Computed values

Within BEEF-vdW, the Ni_Zn defect (site 4 of 5) in Sr₂CuZn₇ in C222 (1 of 21 replaced) is found to have a density of states within about 0.4 eV of the Fermi energy of 0.521 states/eV per atom.

A neutral Mg vacancy (12-fold site) in Mg6CuGa2 in P-62m (27-atom cell, from the pure elements) was studied in mBEEF (remark: doubtful: it includes the strain energy of another functional's geometry), where its E_f equals 1.0 eV.

Within DFT-r2SCAN, the Hf₂ZrVN₄(112̄0) surface in R3m (6.3-Å-thick slab) is found to have an average nearest-neighbor distance of 2.053 angstrom, a film thickness t from the outermost nuclear positions of 4.941 angstrom and a smallest interatomic separation of 1.882 angstrom.

the Ta₃Mo₄Cr(110) surface in P4/mmm (4.5-Å-thick slab) was studied in HSEsol, where its density of states within about 0.2 eV of the Fermi energy equals 0.894 states/eV per atom.

the KTaO₃(112̄0) surface in R3̄ (5.4-Å-thick slab) was studied in r2SCAN+rVV10, where its ionization potential (IP) equals 6.3 eV.

Within MS-PBEl, CdPbP₂ in I4̄2d is found to have a ΔHf of 0.1 eV atom⁻¹.

Sc3Au2Ga4 in C2/m was studied in DFT-HSE06, where its theoretical energy gap equals 0.0 eV.

Within WC, the Al_Zn defect in Sc₂TiZnN in P2/m (1 of 6 replaced) is found to have a density of states within about 0.4 eV of the Fermi energy of 0.584 states/eV per atom.

Mg2ZrO4 in C2/m was studied in DFT-PBEsol, where its cell volume per atom equals 13 A^3/atom.

Within DFT-HSE06, the Mn_Ga defect in chalcopyrite CuGaTe₂ (1 of 10 replaced) (remark: doubtful: it includes the strain energy of another functional's geometry) is found to have a substitutional energy of 0.2 eV.

Within DFT-PBEsol, the BaAg₃In(100) surface in I4mm (10.0-Å-thick slab) is found to have a density of states within about 0.2 eV of the Fermi energy of 0.438 states/eV per atom.

The (110) surface of MgNi2Al in P4/mmm (8.1 Å film) was studied in DFT-PBEsol, where its electron work function equals 4.3 eV.

The V_Se× defect (next to 4 Pb and 2 Sn) in PbSnSe₂ in P1̄ (vs. pure elements, 32 atoms/cell) was studied in DFT-HSE06 (remark: doubtful), where its E_f equals 2.4 eV.

RbNa2H3 in Immm was studied in DFT-HSE06, where its theoretical energy gap equals 4.1 eV.

AgBS₂ in I4̄2d was studied in DFT-r2SCAN (remark: doubtful), where its hole effective mass (harmonic mean over directions) equals 0.814 m_0.

The S_O defect (next to 2 Al and 2 Mg) in calcium titanate-type MgAl₂O₄ (1 of 40 replaced) was studied in DFT-HSE06, where its substitutional energy equals 6.0 eV.

The Hᵢ× defect in NbRhCo₄ in F4̄3m (24-atom supercell) was studied in PBEsol+DMFT, where its highest long-lived on-site d-electron moment in the paramagnetic (PM) phase equals 0.611 μ_B and its largest instantaneous d-electron local moment equals 1.742 μ_B.

Within DFT-HSE06, the V_Cl× defect in Tl₃SCl in C2/m (vs. pure elements, 30 atoms/cell) (remark: doubtful: it includes the strain energy of another functional's geometry) is found to have an E_f of 2.6 eV.

Within SOGGA11, YbPtBi in F4̄3m is found to have a density of states within about 0.4 eV of the Fermi energy of 0.553 states/eV per atom.

A neutral Rh interstitial in ZrRhAs in F-43m (24-atom cell) was studied in WC, where its net spin magnetic moment per cell equals 1 μ_B and its highest spin moment of any atom equals 0.460 μ_B.

A sheet of NbTe5 in Cmcm (1 layer) was studied in HSE06+D3(BJ), where its density of states within about 0.2 eV of the Fermi energy equals 0.312 states/eV per atom.

The V_Sn× defect in Mg₇InSn₂ in I4/mmm (vs. pure elements, 30 atoms/cell) was studied in SevenNet-l3i5 (machine-learned potential) (remark: doubtful: it relaxed to a cell whose proportions differ from the given one's by over 8%), where its E_f equals 1.5 eV.

Within DFT-HSE06, the Ru₄Ni(001) surface in Immm (13.1-Å-thick slab) is found to have a theoretical energy gap of 0.0 eV.

The As_P defect (next to 2 Al, 1 Ga and 1 P) in GaAlP₂ in C2/m (1 of 16 replaced) was studied in r2SCAN+D3(BJ) (remark: doubtful: it includes the strain energy of another functional's geometry), where its substitutional energy equals 0.3 eV.

Within DFT-HSE06, a thin film exposing the (100) face of YFe₄Ge₂ (around 7 angstroms thick, outermost germanium swapped out for tin) is found to have a theoretical energy gap of 0.0 eV.

Within DFT-r2SCAN, a neutral N vacancy (site 5 of 6) in Zr2Ti3CrN6 in Amm2 (24-atom cell, from the pure elements) (remark: doubtful: it includes the strain energy of another functional's geometry) is found to have an E_f of 3.1 eV.

When undoped MgGeO3 (Pbca) is measured, the optical gap is 5.68 eV (polycrystal, 295 K, diffuse reflectance). Hf substituting for Mg in post-perovskite MgGeO3 in Cmcm (1 in 6) was studied in mBEEF, where its theoretical widest DOS gap near the Fermi level EF equals 2.187 eV and its theoretical gap between the highest occupied and lowest unoccupied levels equals 2.187 eV.

K₂PdH₆ in Fm3̄m was studied in DFT-PBEsol, where its cell volume per atom equals 15 A^3/atom.

The Ni_In× defect in PdNiAuIn in Pmmm (32-atom supercell) was studied in DFT-PBEsol, where its density of states within about 0.4 eV of the Fermi energy equals 0.719 states/eV per atom, its degree of spin polarisation around EF equals -15.28 %, its net spin magnetic moment per cell equals 1.284 μ_B and its highest spin moment of any atom equals 0.666 μ_B.

Within DFT-r2SCAN, RbSc5Se8 in C2/m is found to have a ΔHf of -2.0 eV atom⁻¹.

the Ba₃CaMg(001) surface in Cmcm (12.5-Å-thick slab) was studied in DFT-HSE06, where its electron work function equals 2.4 eV.

Within HSEsol, the Pb_V defect in L12 VPd₃ (25% Pb substitution) (remark: not the ground state) is found to have a density of states within about 0.4 eV of the Fermi energy of 0.470 states/eV per atom, a degree of spin polarisation around EF of 42.87 %, a net spin magnetic moment per cell of 5.679 μ_B and a highest spin moment of any atom of 2.038 μ_B.